First-principles data

compound & case & theory & atomic volume [Å3/atom] & measured \\
\hline
cubic strontium disilicide & under biaxial strain of +2.25% in the (001) plane & SevenNet-0 (machine-learned potential) & 23.5 & unstrained SrSi2 (P4332): volume 23.26 Å³/atom (diffraction) \\
wurtzite carborundum & under biaxial strain of -2% in the (11$\bar{2}$0) plane & PBEsol & 10.1 & unstrained SiC (P63mc): volume 10.34 Å³/atom (diffraction) \\